{"formula": "magnesium telluride", "sg": "R-3m, rhombohedral", "xc": "HSE06+D3(BJ)", "calculated energy band gap [eV]": 2.82, "experiment": "MgTe (phase not stated): band gap = 3.49 eV"}
{"formula": "rock-salt lead selenide", "case": "under biaxial strain of -1.2% in the (110) plane", "xc": "PBEsol", "remark": "without LO-TO splitting", "highest optical phonon frequency at Γ [1/cm]": 68, "experiment": "unstrained PbSe (NaCl type, Fm-3m): zone-centre TO phonon = 44 cm⁻¹ (77 K)"}
{"formula": "La2Ni3Sn", "sg": "P-6m2, hexagonal", "xc": "PBEsol", "atomic volume [Å³/atom]": 21.0}
{"formula": "LaAlSi", "sg": "P-6m2, hexagonal", "case": "cell parameters taken from LaAlGe", "xc": "HSE06", "remark": "doubtful", "Fermi velocity averaged over the Fermi surface [10⁵ m/s]": 4.333}
{"formula": "VNbC2", "sg": "Pmm2, orthorhombic", "xc": "PBEsol", "remark": "without LO-TO splitting", "highest optical phonon frequency at Γ [1/cm]": 568}
{"formula": "Pt6SnPb5", "sg": "R32, rhombohedral", "case": "-2.25% (0001) biaxial strain, out-of-plane dimension fixed", "xc": "r²SCAN", "density of states N(E) averaged over approximately EF ± 0.4 eV [states/eV per atom]": 0.409, "strain energy Es [meV/atom]": 18.34, "mean in-plane normal stress in the tension-positive convention [GPa]": -6.361}
{"formula": "Ti3C2N", "sg": "P-3m1, trigonal", "xc": "r²SCAN", "lattice parameter a [angstrom]": 3.036, "lattice parameter c [angstrom]": 7.450, "ρ_calc [g/cm³]": 5.072, "mean nearest-neighbor separation [angstrom]": 2.133, "d_min(N–first shell) [angstrom]": 2.162, "longest N bond length in the first coordination shell [angstrom]": 2.162}
{"formula": "B19 CdAu", "sg": "Pmma, orthorhombic", "xc": "PBEsol", "atomic volume [Å³/atom]": 18.2, "experiment": "volume = 18.27 Å³/atom (diffraction)"}